First-principles data

crystal & symmetry & case & method & remark & theoretical band gap [eV] & experiment \\
\hline
Mo3Si & Pm-3n, no. 223 & on the lattice of Cr3Si & SCAN & - & 0.00 & - \\
RbNbN2 & R-3m, no. 166 & - & GW (G₀W₀@PBE) & - & 1.34 & - \\
GaAlN2 & P3m1, no. 156 & +1% biaxial strain in the (0001) plane & BLYP & - & 2.52 & - \\
Ti2MnFe & P4/mmm, no. 123 & - & DFT-LDA & - & 0.00 & - \\
h-BN & P6_3/mmc, no. 194 & - & PBE0 & - & 5.52 & band gap = 6.0 eV (hexagonal (α-BN), approximate) \\
Cu2ZnSnO4 & P4mm, no. 99 & at 4.5 GPa & PBE+D3(BJ) & doubtful: it relaxed to a cell whose proportions differ from the given one's by over 8% & 0.00 & - \\
Pb2GaNbO6 & P4/mmm & +1% biaxial strain in the (100) plane, other dimensions held & HSE06@PBE & - & 2.82 & - \\
spinel Al2CdSe4 & - & - & BLYP & - & 1.70 & Al2CdSe4 (I-4): band gap = 3.08 eV (13 K, optical energy gap) \\
HfZr2S6 & P-3m1 & -4.5% biaxial strain in the (0001) plane, other dimensions held & DFT-LDA & - & 0.00 & - \\
Mn3Co3Sn2 & P4mm, no. 99 & - & DFT (r2SCAN) & not the ground state & 0.00 & - \\
KNaSe & Pnma, no. 62 & - & HSE06@PBE & - & 3.06 & - \\
SnSi2 & C2/m, no. 12 & - & DFT (PBE) & - & 0.00 & - \\
CoIr2 & P-3m1, no. 164 & +3% biaxial strain in the (0001) plane & DFT (PBEsol) & - & 0.00 & - \\
Li2AgSb & Cmcm, no. 63 & +0.8% biaxial strain in the (001) plane & DFT (PBE) & - & 0.24 & - \\
WMoSeTe3 & P3m1, no. 156 & +1% biaxial strain in the (0001) plane, other dimensions held & HSE06@PBE & doubtful: the step to a band edge, which was taken from another method's bands, may not hold here & 1.03 & - \\
PbNbO3 & Pm-3m & -2.4% biaxial strain in the (001) plane & DFT (PBE) & - & 0.00 & - \\
TaNbS2Se2 & P-6m2, no. 187 & on the lattice of TaReS2Se2 & WC & - & 0.00 & - \\
ZrTiC2 & P-6m2, no. 187 & - & DFT-LDA & - & 0.00 & - \\
Al4PSb3 & P-4m2, no. 115 & +1.5% shear strain between [001] and [110] & GLLB-SC & - & 1.55 & - \\
TaNbGa6 & P4/mmm, no. 123 & - & DFT (PBEsol) & - & 0.00 & - \\
ellisite (Tl3AsS3) & - & - & DFT-LDA & - & 0.96 & - \\
Mg3ZnO4 & Pm-3m & -1% biaxial strain in the (001) plane & GW (G₀W₀@PBE) & - & 4.25 & - \\
Nb2O5 & I4/mmm, no. 139 & - & HSE06@PBE & - & 2.91 & Nb2O5 (phase not stated): band gap = 3.4 eV (approximate) \\
Mg4GeSiO8 & P3m1 & +1.5% biaxial strain in the (0001) plane & HSE06@PBE & - & 5.51 & - \\